DFT results

GLLB-SC gives PbTiO$_{3}$ (lead titanate) (Amm2, no. 38) (using the PbZrO$_{3}$ cell parameters) a theoretical E$_{g}$ (direct) of 4.260 eV.
r²SCAN predicts that an isolated sheet of WO$_{2}$ (tungsten dioxide) has a mean 2D Young's modulus of 251.3 N/m.
PBEsol+D3(BJ) gives Ga$_{2}$PSb (P$\bar{4}$m2, no. 115) a volume of 24 Å³/atom.
GGA-PBEsol gives cerium iridium phosphide (CeIr$_{2}$P$_{2}$) (P4/nmm, no. 129) a volume of 16 Å³/atom.
PET-OMat-S (machine-learned potential) predicts that Ru5Pt3Ag2 (Cmmm) has a ΔE$_{f}$ of 0.4 eV per atom.
PET-MAD-S 1.6+D3(BJ) (machine-learned potential) gives FeSi-type RuSi (P213) a volume of 13 Å³/atom.
LDA predicts that 1T-HfS2 (P-3m1) (+2% biaxial strain in the (0001) plane, other dimensions held) has a theoretical bandgap of 0.8 eV. In experiments on unstrained HfS2 (P-3m1), the band gap is 2.06 eV (20 K, transmittance and thermoreflectance).
r2SCAN+D3(BJ) gives Mo$_{3}$NbS$_{5}$Se$_{3}$ (P3m1, no. 156) a theoretical density of 5.618 g/cc, a mean nearest-neighbour (NN) spacing of 2.460 Å, a cell length a of 3.256 Å, a cell length c of 25.05 Å and a ⟨d$_{NN}$⟩ (Mo site, 6-fold coordination) of 2.453 Å.
GGA-PBE predicts that lithium bismuth niobium sulfide (Li$_{2}$BiNbS$_{6}$) (R3, no. 146) (using the Li$_{2}$TaNbS$_{6}$ cell parameters) has a mean nearest-neighbour (NN) spacing of 2.409 Å and a ⟨d$_{NN}$⟩ (Bi site, 6-fold coordination) of 2.713 Å.
HSE06@PBE gives LuAlO3 (C2/m) (at 6 GPa) a theoretical bandgap of 6.2 eV.
GGA-PBE predicts that TaP$_{2}$ (tantalum diphosphide) (C2/m, no. 12) (remark: doubtful: it includes the strain energy of another functional's geometry) has a ΔE$_{f}$ of -0.7 eV per atom.
PBE+U predicts that RbMn3F10 (Pmma) has a magnetization M of 0.9 μ_B/atom.
GGA-PBE predicts that PbGeTi$_{2}$O$_{6}$ (P4/mmm, no. 123) (remark: doubtful: it includes the strain energy of another functional's geometry) has a ΔE$_{f}$ of -2.1 eV per atom.
PBE+D3(BJ) predicts that GaSe (gallium selenide) (Fm$\bar{3}$m, no. 225) (remark: doubtful) has an energy relative to the P63mc phase of 146.4 meV/atom.
GGA-PBEsol gives Fe$_{13}$Mn$_{3}$ intermetallic (P4/mmm, no. 123) (-1.5% isotropic strain within the (001) plane) a cell length a of 5.494 Å, a cell length c of 5.634 Å, a theoretical density of 8.700 g/cc, a mean nearest-neighbour (NN) spacing of 2.396 Å, a distance from iron to the closest atom in its first coordination shell of 2.393 Å and a distance from Fe to its farthest first-shell neighbor of 2.405 Å.
LDA predicts that Ta$_{5}$SiC$_{6}$ (P31m, no. 157) has a density of states N(E) averaged over approximately E$_{F}$ ± 0.4 eV of 0.346 states/eV per atom.